Computed values

[MACE-MPA-0 (machine-learned potential)] orthorhombic O4SiZr [No. 65]: cell volume per atom = 11 Å3/atom [lab value: O4SiZr (I41/amd): volume = 10.99 Å³/atom (diffraction)]
[GGA-PBE] orthorhombic Cd2O5Zn3 [No. 71], at 4 GPa: cell volume per atom = 12 Å3/atom
[PBE+D3(BJ)] trigonal Pt2SnTe6 [No. 164], -0.8% uniaxial strain along [0001]: cell volume per atom = 26 Å3/atom
[PET-MAD-S 1.6 (machine-learned potential)] rhombohedral MgN2Si [No. 160]: cell volume per atom = 11 Å3/atom